Calculated properties

- MgHfSiO5 (space group Cc): DFT (LDA) theoretical electronic band gap 4.26 eV
- Nb8Tl (space group Fmmm), at the lattice parameters of Nb8Al: DFT-PBEsol theoretical electronic band gap 0.00 eV
- SrSnSSe (space group Pmm2): DFT (LDA) theoretical electronic band gap 0.19 eV
- hexagonal Al4SiC4: DD-PBE0 theoretical electronic band gap 1.96 eV [measured: band gap 2.4 eV (hexagonal, single crystal, UV-Vis-NIR transmittance)]
- Cs4ZnP2 (space group R-3m), -1.6% biaxial strain in the (0001) plane: DFT-HSE06 theoretical electronic band gap 1.57 eV
- PdHgF6 (space group R-3): DFT-HSE06 theoretical electronic band gap 3.62 eV
- B1 gallium(III) nitride: HISS theoretical electronic band gap 2.69 eV [measured: GaN (hexagonal): band gap 3.4 eV (298 K, direct, approximate)]
- WZnAl2 (space group I-4m2), -2% biaxial strain in the (001) plane: DFT-r2SCAN theoretical electronic band gap 0.00 eV
- RuRh2Pt (space group I-4m2), uniaxial strain ε = +1% along [001]: DFT-PBEsol theoretical electronic band gap 0.00 eV
- CuAl2-type Ta2Ni, (001)-plane biaxial strain: -1.5%: DFT-HSE06 theoretical electronic band gap 0.00 eV [measured: unstrained Ta2Ni (C16, I4/mcm): band gap 0 eV (a metal, no gap)]
- BaCdOSe (space group P63mc), on the lattice of BaCdOS: DFT-HSE06 theoretical electronic band gap 2.81 eV
- Cu2AuIn2 (space group P3m1): DFT-HSE06 theoretical electronic band gap 0.00 eV
- MgZn2As2 (space group P-3m1), at the lattice parameters of MgZn2P2: DFT-r2SCAN theoretical electronic band gap 0.57 eV
- K6O2Te (space group P-31m): DD-r2SCANH+SOC theoretical electronic band gap 3.38 eV
- BaCu2AsP (space group I4mm): DFT (LDA) theoretical electronic band gap 0.00 eV
- CsN3 (space group P4/mmm): DD-r2SCANH theoretical electronic band gap 6.78 eV
- B2AsBi (space group P-4m2): DFT-HSE06 theoretical electronic band gap 0.90 eV
- AgInTe2 (space group I-42d), at 1.5 GPa: DFT-HSE06 theoretical electronic band gap 1.06 eV [measured: AgInTe2 (I-42d) at ambient pressure: band gap 1.04 eV]
- silicon dioxide (SiO2) (space group Ibam), (010)-plane biaxial strain: -2.4%: DFT-HSE06 theoretical electronic band gap 7.71 eV [measured: unstrained SiO2 (phase not stated): band gap 9.0 eV (indirect)]
- LaPtIrGe2 (space group I-4m2): DFT-HSE06 theoretical electronic band gap 0.00 eV
- HfO2 (space group P42/nmc), +2.4% biaxial strain in the (100) plane, other dimensions held: HISS theoretical electronic band gap 7.09 eV [measured: unstrained HfO2 (amorphous): band gap 5.7 eV (electron energy loss spectroscopy)]
- D023 Pd3In: MGGAC theoretical electronic band gap 0.00 eV
- Ni4MnGe3 (space group Im-3m): DFT (LDA) (remark: not the ground state) theoretical electronic band gap 0.00 eV
- K2YBiSe4 (space group P2/m): DFT-r2SCAN theoretical electronic band gap 2.20 eV